First-principles data

Q: What does GGA-PBE give for MgZnSi2N4 [P21, #4]?
A: The computed max. energy gap near EF is 3.748 eV and the computed energy separation between the highest filled and lowest empty states is 3.748 eV.

Task: estimate the GGA-PBE result for Sn3N4 [P31c].
Answer: computed max. energy gap near EF 0.356 eV and computed energy separation between the highest filled and lowest empty states 0.356 eV
Measurements on Sn3N4 (Fd-3m) find a band gap of 1.6 eV (powder, soft X-ray absorption and emission spectroscopy).

Q: What does HSE03 give for Sn2S3Se [P-1, #2]?
A: The computed max. energy gap near EF is 1.310 eV and the computed energy separation between the highest filled and lowest empty states is 1.310 eV.

Task: estimate the HSE06@PBE result for W substituting for Mo (next to 6 Se) in Mo2Se3Te [P3m1] (1 in 8).
Answer: computed max. energy gap near EF 1.058 eV and computed energy separation between the highest filled and lowest empty states 1.058 eV
As measured, Mo2Se3Te (alloy, P63/mmc) has an optical gap of 1.42 eV (1 layer, photoluminescence peak).

Q: What does HSE06@PBE give for Ag incorporated on the K sublattice in perovskite potassium magnesium fluoride [Pm-3m, #221] (1 in 7)?
A: The computed max. energy gap near EF is 6.585 eV and the computed energy separation between the highest filled and lowest empty states is 6.585 eV.

Q: What does TPSS give for P on a lattice site in diamond cubic silicon (1 in 32)?
A: The computed max. energy gap near EF is 0.711 eV and the computed energy separation between the highest filled and lowest empty states is 0.000 eV.
Measurements on undoped Si (diamond cubic, Fd-3m) find a band gap of 1.12 eV (300 K, absorptance spectroscopy with Tauc analysis).

Q: What does PBE+U give for Fe incorporated on the Zn sublattice (site 4 of 4) in MgZn2O3 [P3m1, #156] (25% Fe) (remark: doubtful: the moment doesn't fit the electron count, so bands are partly filled on this k-mesh)?
A: The computed max. energy gap near EF is 0.780 eV and the computed energy separation between the highest filled and lowest empty states is 0.000 eV.
In experiments on MgZn2O3 (alloy, P63mc), the band gap is 3.99 eV (film, optical transmission).

Task: estimate the WC result for Zn3Si2GeN6 [P31m, #157] (remark: doubtful).
Answer: computed max. energy gap near EF 0.306 eV

Task: estimate the GGA-PBE result for a neutral N vacancy defect (site 1 of 6) in In5AlN6 [P3m1, #156] (36-atom cell).
Answer: computed max. energy gap near EF 0.507 eV and computed energy separation between the highest filled and lowest empty states 0.000 eV

Q: What does HSE06 hybrid DFT give for Ba3HfTi2O9 [Cm]?
A: The computed max. energy gap near EF is 3.637 eV and the computed energy separation between the highest filled and lowest empty states is 3.637 eV.

Q: What does GGA-PBEsol give for a neutral Si vacancy defect in PbSi4C5 [I-4, #82] (30-atom cell)?
A: The computed max. energy gap near EF is 0.802 eV.

Task: estimate the LAK result for P on a lattice site in gray selenium (11.1% P).
Answer: computed max. energy gap near EF 0.744 eV and computed energy separation between the highest filled and lowest empty states 0.000 eV
In the lab, undoped Se (hexagonal, P3121) shows a band gap of 1.74 eV (300 K).

Task: estimate the HSE06@PBE result for Al4As3Sb [R3m].
Answer: computed max. energy gap near EF 1.275 eV and computed energy separation between the highest filled and lowest empty states 1.275 eV

Task: estimate the HSE06 hybrid DFT result for a neutral Cu-on-Al antisite defect in 2H-cuprous aluminate [P63/mmc, #194] (32-atom cell).
Answer: computed max. energy gap near EF 2.057 eV, computed energy separation between the highest filled and lowest empty states 0.684 eV and largest on-site spin moment 0.945 μ_B

Q: What does mBJ give for Al incorporated on the Zn sublattice in Cd2ZnS3 [P3m1, #156] (1 in 4)?
A: The computed max. energy gap near EF is 2.409 eV and the computed energy separation between the highest filled and lowest empty states is 0.000 eV.

Q: What does HSE06@PBE give for Zn5S4Se [I-4, #82]?
A: The computed max. energy gap near EF is 2.902 eV and the computed energy separation between the highest filled and lowest empty states is 2.902 eV.

Q: What does PBEsol+D3(BJ) give for Ge incorporated on the Sb sublattice in Al3InSb4 [P-43m, #215] (12.5% Ge)?
A: The computed max. energy gap near EF is 0.757 eV and the computed energy separation between the highest filled and lowest empty states is 0.000 eV.

Task: estimate the DFT-LDA result for a neutral Sn vacancy defect in tin disulfide [Fd-3m, #227] (48-atom cell).
Answer: computed max. energy gap near EF 0.366 eV and computed energy separation between the highest filled and lowest empty states 0.044 eV
Experimentally, SnS2 (P-3m1) has a band gap of 2.1 eV (n-type).

Q: What does HSEsol give for a neutral Ga-on-Te antisite defect (next to 3 Ga) in a sheet of GaAlTe2 (under -0.8% of biaxial strain in its plane, 36-atom cell)?
A: The computed max. energy gap near EF is 0.926 eV, the computed energy separation between the highest filled and lowest empty states is 0.125 eV and the largest on-site spin moment is 0.150 μ_B.

Task: estimate the HSE06+D3(BJ) result for silver copper sulfide [Pnma, #62].
Answer: computed max. energy gap near EF 1.315 eV and computed energy separation between the highest filled and lowest empty states 1.315 eV
In experiments on AgCuS (room-temperature orthorhombic (beta), Cmc21), the band gap is 1.25 eV (powder, 300 K, diffuse reflectance).

Q: What does r²SCAN+rVV10 give for HfZrS2Se2 [P3m1, #156]?
A: The computed max. energy gap near EF is 0.734 eV and the computed energy separation between the highest filled and lowest empty states is 0.734 eV.

Task: estimate the DFT-LDA result for a neutral In vacancy defect in InGa3N4 [P3m1, #156] (32-atom cell) (remark: doubtful: the moment doesn't fit the electron count, so bands are partly filled on this k-mesh).
Answer: computed max. energy gap near EF 0.683 eV and computed energy separation between the highest filled and lowest empty states 0.000 eV
As measured, In0.25Ga0.75N (alloy, wurtzite, P63mc) has a band gap of 2.71 eV (film, spectroscopic ellipsometry).

Q: What does PBE0 give for a neutral Ti-on-Sn antisite defect in TiSnS3Se [P3m1, #156] (24-atom cell) (remark: doubtful: the step to a band edge, which was taken from another method's bands, may not hold here)?
A: The computed max. energy gap near EF is 0.820 eV and the computed energy separation between the highest filled and lowest empty states is 0.820 eV.

Task: estimate the GGA-PBEsol result for SnSi3C4 [P3m1, #156] (under -1.5% of biaxial strain in the (0001) plane (on the ordered crystal's own axes)).
Answer: computed max. energy gap near EF 0.776 eV and computed energy separation between the highest filled and lowest empty states 0.776 eV